DFT results

Formula  Space group  System  Method  Remark  Result  experiment
Na₄OBrI  I4mm  -  SevenNet-l3i5 (machine-learned potential)  -  elastic stiffness constant C44 9.20 GPa; ν_VRH 0.266; polycrystalline P-wave velocity 3.418 km s⁻¹; v_t (polycrystal) 1.931 km s⁻¹; Debye characteristic temperature from elastic data 221.4 K  -
ZnTe  P3m1  -  DFT-PBEsol  without LO-TO splitting  highest Γ-point phonon frequency 203 cm^-1  ZnTe (zinc blende, F-43m): highest zone-centre phonon = 177 cm⁻¹ (single crystal, 300 K, off-resonance Raman)
NbInPb  Cmcm  -  BEEF-vdW  -  ΔH_f 0.34 eV per atom  -
V₂GaC MAX phase  -  +2.4% [11-20] uniaxial strain  r²SCAN+SOC  -  V/N 11.9 Å3/atom  -
Sc4Te7Se  Cm  -  BEEF-vdW  -  density of states within about 0.4 eV of the Fermi energy 0.373 states/eV per atom; energy of mixing ΔE_mix (reference states: ScTe₂ and ScSe₂, both in space group Immm) 11.04 meV per atom  -
SnCdHgZnS₄  Pm  -  BEEF-vdW  -  ΔH_f -0.47 eV per atom  -
AgGeP2  I-42d  -  DFT-r2SCAN  -  ΔH_f 0.09 eV per atom  -
Zn₇SeTe₆  R3m  -  Stillinger-Weber (force field)  without LO-TO splitting  highest Γ-point phonon frequency 303 cm^-1  -
rock-salt AlN  -  biaxial ε_∥ = -3%, (110) plane  PBEsol+D3  -  V/N 7.8 Å3/atom  unstrained AlN (P63mc): volume = 10.43 Å³/atom (diffraction)
W₃MoS₂Se₆  P3m1  -  r²SCAN+D3(BJ)  -  calculated minimum direct energy gap 0.793 eV  -
NaLi2F3  I4/mmm  -  r²SCAN-L  -  calculated electronic band gap 6.03 eV  -
Ag₂CdGeSe₂Te₂  C2  -1% [010] uniaxial strain  M06-SX  -  calculated minimum direct energy gap 0.849 eV  -